Calculated properties

rhombohedral trithorium tetranitride (#166) was studied in r2SCANh, where its volume equals 16.9 Å³ per atom. In experiments on Th3N4 (R-3m), the volume is 16.94 Å³/atom (diffraction). Within r2SCAN, at 300 K with vibrations, C15 yttrium dialuminide is found to have a volume of 20.4 Å³ per atom. Mn5Si3-type Zr5Si3 was studied in DFT (LDA), where its volume equals 18.4 Å³ per atom. In the lab, it shows a volume of 18.71 Å³/atom (diffraction). full-Heusler Ni2HfSn (Fm-3m) was studied in OFR2, where its volume equals 14.9 Å³ per atom. Measurements on Ni2HfSn (Fm-3m) find a volume of 15.19 Å³/atom (diffraction). Within revTPSS, crocoite (lead(II) chromate) is found to have a volume of 14.8 Å³ per atom. When PbCrO4 (P21/c) is measured, the volume is 14.62 Å³/atom (diffraction). AlB2-type CrB2 (P6/mmm) was studied in MS2, where its volume equals 7.7 Å³ per atom. In experiments on it, the volume is 7.82 Å³/atom (diffraction). c-boron nitride was studied in BLYP, where its volume equals 6.1 Å³ per atom. Experimentally, it has a volume of 5.91 Å³/atom (diffraction). Within DFT-PBE, orthorhombic HgCs2Se2 (#55) is found to have a volume of 43.7 Å³ per atom. Experiment gives HgCs2Se2 (Pbam) a volume of 39.83 Å³/atom (100 K, diffraction). monoclinic CuCdSe2O6 (#14) was studied in r2SCAN+D3, where its volume equals 13.9 Å³ per atom. Experimentally, it has a volume of 14.13 Å³/atom (293 K, diffraction). rock-salt CaSe (Fm-3m) was studied in OFR2, where its volume equals 25.2 Å³ per atom. Within DFT-PBE, TiAu2 (I4/mmm) is found to have a volume of 17.2 Å³ per atom. Experiment gives TiAu2 (I4/mmm) a volume of 16.74 Å³/atom (diffraction). Within HSEsol, monoclinic Ba(IO3)2·H2O (#15) is found to have a volume of 14.4 Å³ per atom. As measured, Ba(IO3)2·H2O (C2/c) has a volume of 14.91 Å³/atom (diffraction). monoclinic In2Li2SiS6 (#9) was studied in r2SCAN+D4, where its volume equals 21.9 Å³ per atom. As measured, In2Li2SiS6 (Cc) has a volume of 21.87 Å³/atom (296 K, diffraction). Within vdW-DF3-opt2, orthorhombic bismuth selenide iodide (#62) is found to have a volume of 32.5 Å³ per atom. Measurements on BiSeI (Pnma) find a volume of 32.34 Å³/atom (293 K, diffraction). Within LAK, Ba4Ag3Ge20 (Pm-3n) is found to have a volume of 25.4 Å³ per atom. In the lab, Ba4Ag3Ge20 (Pm-3n) shows a volume of 23.59 Å³/atom (diffraction). Cs2HgCl4 (Pnma) was studied in DFT-HSE06, where its volume equals 38.7 Å³ per atom. As measured, Cs2HgCl4 (Pnma) has a volume of 35.76 Å³/atom (295 K, diffraction).